First-principles data

According to HSEsol, SnSr5Sb2 (space group No. 63) has a total magnetic moment per atom of 0.0 μB per atom.
At the r²SCAN level, InVO4 (space group I41/amd) shows a r2SCAN electronic dielectric constant of 4.44.
According to r²SCAN, Ru4Sm3Ge13 (space group No. 223) (remark: 4f levels left out) has a calculated Eg of 0.0 eV.
According to r²SCAN, InCdLiI3Br (space group No. 62) has a bulk modulus B0 of 12 GPa.
According to r²SCAN, a He_i center in eta-carbide-type Zn3Zr3O (remark: in a cell of 28 atoms) has an E_bind (single He interstitial) of -2.69 eV and a volume change on inserting one He atom of 8.9 Å3.
At the r²SCAN level, LiMgB3C3 (space group R-3c) shows a V/N of 9 A^3/atom.
According to HSE06, GeTeO4 (space group No. 11) has a total magnetic moment per atom of 0.0 μB per atom.
At the r2SCAN+rVV10 level, Sc3CsO5 (space group No. 187) shows a crystallographic density Dx of 4.61 g/cc, an energy above the convex hull of competing phases of 133 meV atom⁻¹ and a cohesive energy (E_coh) of 6.45 eV atom⁻¹.
According to r2SCAN+rVV10, Sn6HgPbCa20As6Se18 (space group No. 162) has a shear modulus μ of 28 GPa and a Young's modulus (Y) of 69 GPa.
At the r²SCAN level, GaIrNiSrGe (space group No. 129) shows a crystallographic density Dx of 8.78 g/cc, an energy above the convex hull of competing phases of 31 meV atom⁻¹, a cohesive energy (E_coh) of 4.62 eV atom⁻¹ and an electronic density of states at the Fermi level N(EF) of 0.50 per eV per atom.
According to r2SCAN+rVV10, AlPS4 (space group No. 112) has a V/N of 24 A^3/atom. Measurements on AlPS4 (P222) find a volume of 23.99 Å³/atom (diffraction).
At the r2SCAN+rVV10 level, the (001) facet of GdLi2SiN3 (space group No. 12) shows a specific surface energy of 1.1 J/m2.
According to r²SCAN, the (0001) facet of Ga3Ni2Li2 (space group No. 166) (no spin) has a specific surface energy of 0.3 J/m2.
According to r²SCAN, GaSi2P3 (space group No. 83) has an E_f of -0.2 eV atom⁻¹.
According to r2SCAN+U+rVV10, NiLi2O2 (space group No. 166) (remark: the magnetic order is undecided) has a maximum local moment m_max of 1.69 μ_B, a net magnetization of 0.11 T and an energy of the lowest non-ferromagnetic order relative to the ferromagnetic state of -1 meV per magnetic atom.
At the r²SCAN level, the (11-23) facet of InY3O6 (space group No. 148) shows a specific surface energy of 1.3 J/m2.